{"formula": "Rb2Cs2IBr3", "sg": "Cm", "xc": "DD-PBE0", "calculated band gap [eV]": 6.53}
{"formula": "Ag2Bi2O2SSe", "sg": "P4mm", "xc": "DFT-PBEsol", "calculated band gap [eV]": 0.31}
{"formula": "ordered Mg0.5Hg0.5S", "sg": "R-3m", "case": "at p = 6 GPa", "xc": "GLLB-SC", "calculated band gap [eV]": 2.65}
{"formula": "CsGeSbBr6", "sg": "P312", "xc": "DFT-HSE06", "calculated band gap [eV]": 3.46}
{"formula": "CoPtF6", "sg": "R-3", "case": "+1.6% biaxial strain in the (10-10) plane, other dimensions held", "xc": "PBEsol+DMFT", "calculated band gap [eV]": 2.48}
{"formula": "BiLaK2S4", "sg": "P2/m", "xc": "DFT-HSE06", "calculated band gap [eV]": 2.77}
{"formula": "tetragonal strontium titanate", "case": "strained +3.6% in shear between [110] and [001]", "xc": "DFT-HSE06", "calculated band gap [eV]": 3.32, "observed": "unstrained SrTiO3 (perovskite, I4/mcm): band gap = 3.26 eV (single crystal, 3 K, optical absorption)"}
{"formula": "CdB2O4 (cadmium metaborate)", "sg": "Cccm", "case": "+1.6% strain applied along the [100] axis", "xc": "r²SCAN+D3(BJ)-ATM", "calculated band gap [eV]": 3.84}
{"formula": "CuRuZrSc", "sg": "F-43m", "case": "with the lattice vectors of ScZrRuIr", "xc": "revTPSS", "calculated band gap [eV]": 0.00}
{"formula": "SiO2", "sg": "Ibam", "case": "-3.6% biaxial strain in the (010) plane, other dimensions held", "xc": "HISS", "calculated band gap [eV]": 8.93, "observed": "unstrained SiO2 (quartz, P3121): band gap = 9.0 eV (approximate)"}
{"formula": "Ni2Co2Ru", "sg": "R-3m", "case": "biaxial ε∥ = -0.8%, (0001) plane", "xc": "HISS", "calculated band gap [eV]": 0.00}
{"formula": "Pd2Ti2GeSi", "sg": "R3m", "case": "biaxial ε∥ = -1.2%, (0001) plane", "xc": "DFT (LDA)", "calculated band gap [eV]": 0.70}
{"formula": "Al2CaBa2As4", "sg": "C2/m", "xc": "r²SCAN+D3(BJ)-ATM", "calculated band gap [eV]": 0.59}
{"formula": "Ti3C", "sg": "R-3c", "xc": "DFT-HSE06", "calculated band gap [eV]": 0.00}
{"formula": "CuAsS", "sg": "P-3m1", "case": "-2.4% biaxial strain in the (10-10) plane", "xc": "MS0", "calculated band gap [eV]": 0.00}
{"formula": "Hg3Ni2Zr", "sg": "P6/mmm", "xc": "PBEsol+DMFT", "calculated band gap [eV]": 0.00}